Ca2SiSe4 (P21/m) (on the lattice of Ca2SiS4) was studied in PBEsol, where its me* equals 0.39 m_0.
Within r2SCAN, TiMoRu2 (P4/mmm) (+1.6% biaxial strain in (100), no Poisson relaxation) (remark: doubtful: the average over energy may be far from the value at the Fermi level itself, and can even change the other way) is found to have a density of electronic states g(E) within roughly 0.2 eV on either side of the Fermi level of 0.731 states/eV per atom.
Within HSE12s, Nb3Mo2VC2N4 (Cm) is found to have a calculated bandgap of 0.00 eV.
NiTaF6 (Fm-3m) (using the PdTaF6 cell parameters) was studied in LDA, where its density of electronic states g(E) within roughly 0.2 eV on either side of the Fermi level equals 0.653 states/eV per atom, its degree of spin polarisation around EF equals -100 % and its highest spin moment of any atom equals 1.007 μ_B.
ordered Mg0.5Zn0.5O (I-42d) ((001) plane strained biaxially by +0.75%) was studied in DD-RSH-CAM, where its calculated minimum direct band gap equals 5.304 eV. Experimentally, Mg0.5Zn0.5O (alloy, P63mc) has a band gap of 4.5 eV (film).
C7H4F2Se (P21/m) (at 0.5 GPa) was studied in rVV10, where its directional harmonic mean hole mass ⟨1/mh*⟩⁻¹ equals 5.366 m_0.
Ba2PdIn7 (P-4m2) was studied in PBEsol (remark: doubtful), where its density of electronic states g(E) within roughly 0.2 eV on either side of the Fermi level equals 0.385 states/eV per atom.
MnCr2SnO6 (R3) was studied in PBEsol+SOC, where its net magnetization equals 0.10 μB per atom.